Simulation summary

Task: estimate the rVV10 result for trigonal TaBrCl (P3m1) (remark: doubtful: the cells may be in different spin or electronic states, so their differences needn't come from the stated change).
Answer: E_form -0.80 eV atom⁻¹

Task: estimate the r2SCAN result for Ti4CAs2N (P-3m1).
Answer: E_form -1.25 eV atom⁻¹

Q: What does LDA give for monoclinic In6AsPS4 (C2/m) (remark: doubtful: it includes the strain energy of another functional's geometry)?
A: The E_form is -0.41 eV atom⁻¹.

Task: estimate the LDA result for tetragonal Au2MgZn (P4/mmm).
Answer: E_form -0.46 eV atom⁻¹

Q: What does r2SCAN give for tetragonal Ba2AgCuTe2F2 (P-4m2)?
A: The E_form is -2.15 eV atom⁻¹.

Task: estimate the PET-OMat-S (machine-learned potential) result for trigonal Cd5HgTe6 (P31m).
Answer: E_form -0.41 eV atom⁻¹

Task: estimate the PBEsol result for orthorhombic WRh (Pmma).
Answer: E_form -0.19 eV atom⁻¹

Task: estimate the LDA result for triclinic Cd2HgS2Se (P1) (remark: doubtful: it includes the strain energy of another functional's geometry).
Answer: E_form -0.38 eV atom⁻¹

Q: What does BEEF-vdW give for hexagonal MnCoGe?
A: The E_form is -0.18 eV atom⁻¹.

Task: estimate the PBEsol result for TiAg (Pmma).
Answer: E_form 0.05 eV atom⁻¹
Experimentally, TiAg (P4/nmm) has a formation enthalpy of -3.199 kJ/mol (powder, direct synthesis calorimetry).

Q: What does MS-PBEl give for CaZrP2O8 (P-3m1)?
A: The E_form is -2.76 eV atom⁻¹.

Q: What does HSE06 give for tetragonal Sr2NbO4 (I4/mmm)?
A: The E_form is -2.82 eV atom⁻¹.

Q: What does PET-MAD-S 1.6 (machine-learned potential) give for orthorhombic Ag2Al (Cmmm)?
A: The E_form is -0.01 eV atom⁻¹.

Q: What does LDA give for rhombohedral Zn3MoO6 (R-3) (remark: doubtful: it includes the strain energy of another functional's geometry)?
A: The E_form is -1.86 eV atom⁻¹.

Task: estimate the AM05+SOC result for hexagonal CsCaAt3 (P63/mmc).
Answer: E_form -1.27 eV atom⁻¹

Task: estimate the PBEsol result for Ga5AlPSb5 (P3m1).
Answer: E_form -0.11 eV atom⁻¹